Computed values

Ti3Te5Se (P31m, trigonal)
functional: r2SCAN+rVV10
volume: 26.6 Å³ per atom

Cd4HgTe5 (I-4, tetragonal)
functional: Stillinger-Weber (force field)
volume: 33.9 Å³ per atom

CuAgCoBr4 (I-4, tetragonal)
functional: DFT (r2SCAN)
volume: 27.7 Å³ per atom

LiFe2Si (Fm-3m, cubic)
functional: HISS
remark: doubtful
volume: 12.6 Å³ per atom

CS14 (R-3m, rhombohedral), under 1.5 GPa
functional: HSE06+D3
volume: 24.0 Å³ per atom
expt.: CS14 (R-3m) at ambient pressure: volume = 25.30 Å³/atom (diffraction)

HfSnO4 (Cmmm), at 7.5 GPa
functional: sX-LDA
volume: 11.3 Å³ per atom

MgZnO2 (P3m1, trigonal), +4.5% [0001] uniaxial strain
functional: DFT (r2SCAN)
volume: 12.0 Å³ per atom

α-As2Te3 (C2/m, monoclinic)
functional: PET-MAD-S 1.6+D3(BJ) (machine-learned potential)
volume: 29.3 Å³ per atom
expt.: volume = 28.25 Å³/atom (diffraction)